First-principles data

formula; symmetry; functional; result; measured
scandium(III) telluride; P21/m, #11; vdW-DF; volume 32.4 Å³/atom; Sc2Te3 (Fddd): volume = 29.41 Å³/atom (298 K, diffraction)
intermetallic LaRhIn2; Cmcm, #63; SevenNet-l3i5 (machine-learned potential); lowest optical phonon at the zone centre (negative if imaginary) 54.61 cm⁻¹; -